Simulation summary

Ag$_2$Al$_2$S$_3$Te (C2), -0.8% [001] uniaxial strain | r2SCAN meta-GGA | strain-induced change in total energy 0.185 meV per atom | uniaxial tensile stress (negative in compression) -0.311 GPa
Zr3W2 (I4/mmm) | DFT (PBEsol) | mean density of states in a window of roughly ±0.2 eV centred on E$_F$ 1.487 states/eV per atom
NbWMn4 (P-3m1, trigonal) | MACE-MPA-0 (machine-learned potential) (remark: without LO-TO splitting) | highest-frequency Γ mode without LO–TO splitting 257 cm⁻¹
IrRh$_2$Pt$_{12}$ (I4/m), at a pressure of 10 GPa | DFT (PBEsol) | mean density of states in a window of roughly ±0.4 eV centred on E$_F$ 1.456 states/eV per atom
AuAg (R-3m) | EAM (force field) | VRH shear modulus G 34.11 GPa | E$_{VRH}$ 94.51 GPa | E − E(I41/amd) -11.74 meV per atom | Poisson's ratio (Hill) 0.386 | longitudinal wave velocity of the polycrystalline aggregate 3.482 km/s | S-wave velocity of the polycrystalline material 1.503 km/s
Cs$_2$Hg$_2$Br$_2$I$_3$Cl (Pm), -0.8% [001] uniaxial strain | SevenNet-0 (machine-learned potential) (remark: doubtful: it relaxed to a cell whose proportions differ from the given one's by over 8%) | volume 49.8 Å3/atom
In$_4$Pb (P$\bar{3}$m1) | DFT (PBEsol) | mean density of states in a window of roughly ±0.2 eV centred on E$_F$ 0.446 states/eV per atom | VRH shear modulus G 3.95 GPa | E$_{VRH}$ 11.52 GPa | C$_{11}$ 48.76 GPa | C$_{12}$ 38.66 GPa | C$_{13}$ 43.11 GPa
Co$_4$Ga$_3$Ge (R$\bar{3}$m), lattice fixed to that of Co$_4$Ga$_3$Sn | DFT (PBEsol) | mean density of states in a window of roughly ±0.2 eV centred on E$_F$ 0.533 states/eV per atom | spin polarization near E$_F$ 43.27 % | VRH shear modulus G 54.26 GPa | E$_{VRH}$ 143.8 GPa | C$_{11}$ 227.2 GPa | C$_{12}$ 105.9 GPa
bcc vanadium metal | DFT-LDA | volume 12.6 Å3/atom [lab value: volume 13.85 Å³/atom (diffraction)]
Cd$_2$Hg$_2$STe$_3$ (P3m1) | LAK (remark: doubtful: it includes the strain energy of another functional's geometry) | formation energy -0.30 eV per atom
C$_6$H$_6$N$_2$O$_2$Te (P$\bar{1}$), -2% equibiaxial strain in (001) | rVV10 | strain-induced change in total energy 0.496 meV per atom | average of the two in-plane principal stresses (tension taken as positive) -0.337 GPa
Ta3NbO10 (Cm) | vdW-DF (remark: doubtful) | reciprocal of the direction-averaged inverse hole effective mass 2.187 m₀
Rb$_3$SbF$_6$ (R3) | r2SCAN+rVV10 | calculated minimum direct band gap 5.010 eV
Nb3CoNi2Si3 (P3m1) | r2SCAN meta-GGA | volume 14.9 Å3/atom
C$_{12}$H$_{10}$Cl$_2$HgN$_2$O$_4$ (P$\bar{1}$) | HSE06+D3(BJ) | calculated E$_{gap}$ 3.53 eV
Fe$_6$GaSi (P$\bar{6}$m2) | PBEsol+SOC | total magnetic moment per atom 1.51 Bohr magnetons per atom
Zr$_3$PtNiAgAl$_3$ (P$\bar{6}$) | HSE06 hybrid DFT | formation energy -0.73 eV per atom
CoPt$_7$ (I4/mmm) | AM05 | mean density of states in a window of roughly ±0.2 eV centred on E$_F$ 1.396 states/eV per atom | spin polarization near E$_F$ -22.96 % | largest on-site spin moment 1.981 Bohr magnetons
CaNbO$_2$ (R$\bar{3}$m) | TASK | mean density of states in a window of roughly ±0.4 eV centred on E$_F$ 0.271 states/eV per atom
In$_2$SSe$_2$ (Immm) | DFT (PBEsol) | calculated E$_{gap}$ 0.00 eV
Ga$_4$SnSb$_2$Se (I$\bar{4}$2m) | MACE-MPA-0 (machine-learned potential) | C$_{44}$ 25.63 GPa | Poisson's ratio (Hill) 0.307 | longitudinal wave velocity of the polycrystalline aggregate 3.731 km/s | S-wave velocity of the polycrystalline material 1.970 km/s | Debye temperature from elastic constants 213.7 K
C20H10N2 (P-1), at 4.5 GPa | rVV10 (remark: doubtful: the cell isn't fully relaxed; without LO-TO splitting) | highest-frequency Γ mode without LO–TO splitting 3192 cm⁻¹
InMnGaH$_6$ (P312) | HSE06 hybrid DFT | calculated E$_{gap}$ 0.00 eV
NiSeS (P213) | DFT-LDA | volume 14.8 Å3/atom